DFT results

We ran PBE on TaNbN2 (space group Pmm2) and found that its average volume per atom is 10.9 Å³ per atom.

We ran PBE on PbHfO2S (space group Pmm2) (at 16 GPa) (remark: doubtful) and found that its average volume per atom is 15.8 Å³ per atom.

When Ti8C5 (space group R-3m) (+1% biaxial strain in the (11-20) plane) is calculated with GFN1-xTB (tight binding), the average volume per atom is 12.0 Å³ per atom.

We ran LDA on Ag3Cu2NiSn2 (space group R3m) (at 4 GPa) and found that its average volume per atom is 15.1 Å³ per atom.

Measurements on Pd (Fm-3m) find a volume of 14.75 Å³/atom (diffraction). We ran PBEsol on hcp Pd and found that its average volume per atom is 14.7 Å³ per atom.

When YTaO4 (P2/c) is measured, the volume is 12.21 Å³/atom (diffraction). We ran PBEsol on YTaO4 (space group P-4m2) and found that its average volume per atom is 11.2 Å³ per atom.

We ran PBEsol on Sc2TaNbO8 (space group I-4) and found that its average volume per atom is 10.7 Å³ per atom.

When InTi2S4I (space group P4/mmm) is calculated with PBEsol, the average volume per atom is 25.9 Å³ per atom.

When TiCoMoAl (space group F-43m) is calculated with revTPSS (remark: doubtful: the cell isn't fully relaxed), the average volume per atom is 13.9 Å³ per atom.

We ran PBEsol on ZrAlC2 (space group P4/mmm) and found that its average volume per atom is 11.5 Å³ per atom.

We ran WC on Rb2SnF6 (space group P-3m1) and found that its average volume per atom is 17.0 Å³ per atom.

In experiments on unstrained TiO2 (Pbca), the volume is 10.72 Å³/atom (diffraction). We ran SevenNet-0 (machine-learned potential) on brookite TiO2 (space group Pbca) (+1.5% biaxial strain in the (100) plane) and found that its average volume per atom is 11.2 Å³ per atom.

We ran PBE on ZrTiH2 (space group Pm) and found that its average volume per atom is 11.6 Å³ per atom.

We ran PBEsol on orthorhombic MgSiN2 (space group Pna21) (+1.2% biaxial strain in the (010) plane) and found that its average volume per atom is 10.8 Å³ per atom.

When hexagonal Ge2Sb2Te5 (space group P-3m1) is calculated with rev-vdW-DF2, the average volume per atom is 30.1 Å³ per atom.

We ran r²SCAN on Li2Cu2NCl (space group Immm) (+1.5% biaxial strain in the (010) plane) and found that its average volume per atom is 16.4 Å³ per atom.

When TaNbP2 (space group Imm2) (-0.8% biaxial strain in the (001) plane) is calculated with SevenNet-l3i5 (machine-learned potential), the average volume per atom is 15.9 Å³ per atom.

When HfW2TiO8 (space group Cmm2) (-1.5% biaxial strain in the (001) plane) is calculated with PET-OMAD-S (machine-learned potential), the average volume per atom is 11.2 Å³ per atom.

When Ir2TlPb2 (space group P-3m1) (+2.4% uniaxial strain along [0001]) is calculated with PET-OMat-S (machine-learned potential), the average volume per atom is 22.7 Å³ per atom.

When InBP2 (space group P3m1) is calculated with PET-OMAD-S (machine-learned potential), the average volume per atom is 17.6 Å³ per atom.

Measurements on HfSiO4 (I41/amd) find a volume of 10.73 Å³/atom (diffraction). When scheelite-type HfSiO4 is calculated with PBE, the average volume per atom is 9.8 Å³ per atom.

We ran PBE+D3(BJ) on GaAl2PAs2 (space group I-4m2) (+1% biaxial strain in the (001) plane) and found that its average volume per atom is 22.3 Å³ per atom.

When GeSi2 (space group C2/c) is calculated with Tersoff (force field), the average volume per atom is 20.9 Å³ per atom.

We ran PW91 on RbTl2Bi (space group Fm-3m) and found that its average volume per atom is 35.7 Å³ per atom.

We ran PBEsol on Ta2WMo2 (space group Fmmm) (-1.6% uniaxial strain along [001]) and found that its average volume per atom is 16.1 Å³ per atom.

We ran r²SCAN on Sr2Pd4As2SbP (space group P4mm) (+2.4% biaxial strain in the (100) plane) and found that its average volume per atom is 20.9 Å³ per atom.

We ran r²SCAN on Ta3WC4 (space group C2/m) (+3% biaxial strain in the (001) plane) and found that its average volume per atom is 11.4 Å³ per atom.

When MgAl (space group R-3m) is calculated with PET-OMat-S (machine-learned potential), the average volume per atom is 19.4 Å³ per atom.

When KBa6Sc (space group P-6m2) is calculated with PET-MAD-S 1.6 (machine-learned potential), the average volume per atom is 55.6 Å³ per atom.

We ran PBEsol on MnTiN2 (space group P63/mmc) (remark: not the ground state) and found that its average volume per atom is 8.7 Å³ per atom.

Experiment gives unstrained NiS (P63/mmc) a volume of 13.71 Å³/atom (300 K, diffraction). When alpha-NiS (space group P63/mmc) (+3.6% biaxial strain in the (0001) plane) is calculated with LDA, the average volume per atom is 12.8 Å³ per atom.

We ran PET-OMAD-S (machine-learned potential) on InGa3O6 (space group R3) and found that its average volume per atom is 10.4 Å³ per atom.